r²SCAN+SOC gives NbV3Ni8 (space group Immm) (+1% biaxial strain in the (001) plane) a calculated band gap of 0.00 eV. AM05 predicts that monoclinic InGaSSe$_2$ (space group No. 9) has a calculated band gap of 1.05 eV. HSE06 predicts that CsCuC2 (space group P42/mmc) (+1.5% uniaxial strain along [110]) has a calculated band gap of 2.86 eV. SCAN+rVV10 gives cubic Ti$_6$PtPd (space group No. 200) a calculated band gap of 0.00 eV. HSE06 predicts that Cu2ZnSnSe4 (space group I-42m) has a calculated band gap of 0.63 eV. In the lab, Cu2ZnSnSe4 (I-4) shows a band gap of 1.0 eV. LDA gives triclinic MgBiSbF$_{12}$ (space group No. 1) (+3% biaxial strain in (001), no Poisson relaxation) a calculated band gap of 2.84 eV. HSE06 predicts that orthorhombic GaAl$_2$PBi$_2$ (space group No. 44) has a calculated band gap of 0.20 eV. HSE06 predicts that hexagonal ZrNbGaC (space group No. 187) has a calculated band gap of 0.00 eV. optB88-vdW gives hexagonal Ti$_2$Si (space group No. 189) a calculated band gap of 0.00 eV. HSE06 predicts that cubic MgZr$_3$N (space group No. 221) has a calculated band gap of 0.00 eV. rMS-RPBEl predicts that monoclinic MgCd$_2$ZnS$_3$O (space group No. 6) has a calculated band gap of 0.88 eV. mBEEF predicts that MnCo (space group Pmma) (-0.5% biaxial strain in the (001) plane) has a calculated band gap of 0.00 eV. SCAN+rVV10 predicts that trigonal Rh$_2$In$_3$ (space group No. 164) (under uniaxial strain of -2.4% in the [0001] direction, other dimensions fixed) has a calculated band gap of 0.00 eV. HISS predicts that rhombohedral Sc$_2$InO (space group No. 166) has a calculated band gap of 0.00 eV. r²SCAN+rVV10 predicts that trigonal Zr$_3$Sn$_2$S$_5$Se$_5$ (space group No. 156) has a calculated band gap of 0.54 eV. HSE06 gives moganite (SiO$_2$) (under biaxial strain of +3% in the (100) plane) (remark: doubtful) a calculated band gap of 7.42 eV. Experiment gives unstrained SiO2 (amorphous, fused silica) a band gap of 9.0 eV (298 K). HSE06 gives trigonal PGaSO$_6$ (space group No. 149) a calculated band gap of 2.02 eV. TPSSh predicts that rhombohedral Ba$_6$MoWO$_{12}$ (space group No. 148) has a calculated band gap of 3.61 eV. HSE06 gives monoclinic K$_2$AcLuSe$_4$ (space group No. 10) a calculated band gap of 2.99 eV. r²SCAN+D3(BJ)-ATM gives monoclinic Ba$_2$Sn$_3$O$_8$ (space group No. 12) (under biaxial strain of +0.75% in the (001) plane) a calculated band gap of 2.86 eV. TM predicts that CaSrSb2As2 (space group Pm) (on the lattice of BaSrSb2As2) has a calculated band gap of 0.00 eV. GW (G0W0@HSE06) predicts that tetragonal RbKO (space group No. 131) has a calculated band gap of 3.26 eV. r²SCAN predicts that Fr2AsOCl3F2 (space group Cm) has a calculated band gap of 2.62 eV. PBEsol predicts that beta-MoB$_2$ (space group No. 166) has a calculated band gap of 0.00 eV. Measurements on MoB2 (phase not stated) find a band gap of 0 eV (a metal, no gap).